{"formula": "Ag-Cu-Sn compound Ag5CuSn2", "sg": "Pm", "xc": "DFT (r2SCAN)", "formation energy [eV per atom]": 0.06}
{"formula": "Li2ScAlO4", "sg": "P-3m1", "xc": "SevenNet-0 (machine-learned potential)", "formation energy [eV per atom]": -2.65}
{"formula": "Au2Ni3Sn2", "sg": "Cm", "xc": "DFT (r2SCAN)", "remark": "doubtful: it includes the strain energy of another functional's geometry", "formation energy [eV per atom]": -0.05}
{"formula": "HgZnSe2", "sg": "P-4m2", "xc": "r2SCAN+D3(BJ)", "formation energy [eV per atom]": -0.51}
{"formula": "K5Fe3O6 (potassium iron oxide)", "sg": "I-42d", "xc": "PBE+U", "formation energy [eV per atom]": -1.61}
{"formula": "Mn-Fe-Ni compound Mn2Fe2Ni", "sg": "Fmm2", "xc": "DFT (LDA)", "remark": "doubtful: it includes the strain energy of another functional's geometry", "formation energy [eV per atom]": 0.14}
{"formula": "RbAgBr2 (rubidium silver bromide)", "sg": "P-3m1", "xc": "DFT (r2SCAN)", "remark": "doubtful: it includes the strain energy of another functional's geometry", "formation energy [eV per atom]": -1.25}
{"formula": "Sc-Ta-Pd-Pb compound ScTaPd2Pb2", "sg": "R3m", "xc": "DFT (r2SCAN)", "remark": "doubtful: it includes the strain energy of another functional's geometry", "formation energy [eV per atom]": -0.38}
{"formula": "Ir-Cu-Al compound IrCuAl6", "sg": "P-6m2", "xc": "DFT-PBE", "formation energy [eV per atom]": -0.29}
{"formula": "wurtzite InN", "sg": "P63mc", "xc": "DFT-PBE", "formation energy [eV per atom]": 0.12, "measured": "formation enthalpy = -4.2 kcal/mol (298 K)"}
{"formula": "Cu2NiAg", "sg": "R3m", "xc": "MACE-MPA-0 (machine-learned potential)", "formation energy [eV per atom]": 0.15}
{"formula": "ordered CdS0.5Se0.5", "sg": "Cm", "xc": "DFT-PBEsol", "formation energy [eV per atom]": -0.58}
{"formula": "Bi2Ge2Te5", "sg": "Cm", "xc": "WC", "remark": "doubtful: it includes the strain energy of another functional's geometry", "formation energy [eV per atom]": -0.09, "measured": "Bi2Ge2Te5 (P-3m1): formation enthalpy = -210 kJ/mol, or -0.2418 eV/atom (powder, 298 K, EMF of concentration cells)"}
{"formula": "Al2Cu", "sg": "P4/mmm", "xc": "DFT-PBEsol", "formation energy [eV per atom]": -0.03, "measured": "Al2Cu (θ, I4/mcm): formation enthalpy = -40.2 kJ/mol"}
{"formula": "GePb2SSe2", "sg": "Immm", "xc": "DFT-PBEsol", "formation energy [eV per atom]": -0.40}
{"formula": "Heusler Ag2LiSn", "sg": "Fm-3m", "xc": "PET-MAD-S 1.6 (machine-learned potential)", "formation energy [eV per atom]": -0.20}